DFT results

Compound & Symmetry & System & Functional & Remark & Result & experimental value \\
\hline
elpasolite caesium lithium yttrium chloride & Fm$\bar{3}$m, No. 225 & -1% uniaxial deformation along [110] & HSE06 & - & computed electronic band gap 6.35 eV & unstrained Cs2LiYCl6 (Fm-3m): band gap = 7.5 eV (estimate from optical spectroscopy) \\
ordered In$_{0.5}$Al$_{0.5}$P$_{0.5}$As$_{0.5}$ & R3m, No. 160 & (0001) in-plane biaxial strain of -1% & PBEsol & - & frequency of the lowest Γ-point optical mode (negative values denote imaginary frequencies) 64.86 1/cm & - \\
AgCrS$_{2}$ (silver chromium disulfide) & R3m, No. 160 & +2% uniaxial deformation along [0001] & PET-OMat-S (machine-learned potential) & - & V/N 18.6 A^3/atom & unstrained AgCrS2 (R3m): volume = 17.93 Å³/atom (4 K, diffraction) \\
Ru7Ni & Im-3m & - & PET-OMat-S (machine-learned potential) & without LO-TO splitting & ω$_{max}$(Γ) 212 1/cm & - \\
Al$_{3}$PAs$_{2}$ & Imm2, No. 44 & - & revPBE & doubtful: it includes the strain energy of another functional's geometry & formation enthalpy -0.53 eV/atom & - \\
39R-carborundum & R3m, No. 160 & +0.75% uniaxial deformation along [0001] & GFN1-xTB (tight binding) & - & computed smallest direct gap 2.939 eV & unstrained SiC (3C, F-43m): smallest direct gap = 6.0 eV (298 K) \\
wurtzite GaAs & P63mc & +1.2% biaxial strain in the (0001) plane & Tersoff (force field) & - & E$_{strained}$ − E$_{unstrained}$ 2.703 meV per atom; ⟨σ$_{∥}$⟩ (tension positive) 1.583 GPa & - \\
TiSiC2 & P3m1 & +2% biaxial strain in the (0001) plane, other dimensions held & LDA & - & average nearest-neighbour interatomic distance 1.938 Å; shortest center-to-vertex distance in the Ti coordination polyhedron 1.981 Å; longest Ti bond length in the first coordination shell 2.068 Å & - \\
SrBaTi2O6 & Fm-3m & - & PBE & - & formation enthalpy -3.11 eV/atom & - \\
InAlPSb & P3m1 & - & PET-OMat-S (machine-learned potential) & - & bulk modulus B 48 GPa & - \\
WAs & P63mc & - & PBE & - & V/N 17.5 A^3/atom & - \\
Bi$_{2}$Te$_{2}$Se & R$\bar{3}$m, No. 166 & (0001) in-plane biaxial strain of -1.5% & GFN1-xTB (tight binding) & - & E$_{strained}$ − E$_{unstrained}$ 1.978 meV per atom; ⟨σ$_{∥}$⟩ (tension positive) -0.750 GPa & - \\
RbSn$_{2}$N$_{3}$O$_{12}$ & R$\bar{3}$, No. 148 & - & r²SCAN & - & crystal density 4.631 g/cm^3; average nearest-neighbour interatomic distance 1.534 Å; lattice parameter a 7.745 Å; c 23.06 Å; average N-site bond length (4 nearest neighbors) 1.379 Å & - \\
YScGa$_{2}$N$_{4}$ & Cm, No. 8 & - & LDA & - & electron effective mass m* 0.39 m_0 & - \\
Ni$_{3}$Ag$_{2}$Cu$_{3}$Pd$_{4}$ & P3m1, No. 156 & - & vdW-DF-C09 & - & maximum spin magnetic moment on a single atom 0.742 μ_B & - \\
Mg$_{4}$ZrN$_{4}$ & P$\bar{4}$3m, No. 215 & - & PBEsol & - & frequency of the lowest Γ-point optical mode (negative values denote imaginary frequencies) 213.5 1/cm & - \\
cubic perovskite SrTaO3 & Pm-3m & - & SevenNet-l3i5 (machine-learned potential) & - & V/N 13.4 A^3/atom & - \\
WTe$_{2}$ (tungsten(IV) telluride) & - & sheet & PBE & - & electron affinity χ 3.62 eV & - \\
zinc-blende magnesium monosulfide & - & - & rVV10 & - & computed electronic band gap 3.23 eV & - \\
AlN & - & sheet & r²SCAN & - & electron affinity χ 2.09 eV & - \\
AgHgSbS3 & Cc & - & LDA & - & formation enthalpy -0.25 eV/atom & - \\
La$_{2}$ScAlO$_{6}$ & P4/mmm, No. 123 & - & SevenNet-l3i5 (machine-learned potential) & without LO-TO splitting & ω$_{max}$(Γ) 725 1/cm & - \\
CaSnSe2 & R-3m & +0.75% biaxial strain in the (11-20) plane & mBJ & - & computed smallest direct gap 1.625 eV & - \\
ordered TiGe$_{0.25}$Si$_{0.75}$ & R3, No. 146 & - & LDA & - & crystal density 4.901 g/cm^3; average nearest-neighbour interatomic distance 2.564 Å; lattice parameter a 6.768 Å; c 8.926 Å; average Ti-site bond length (13 nearest neighbors) 2.814 Å & - \\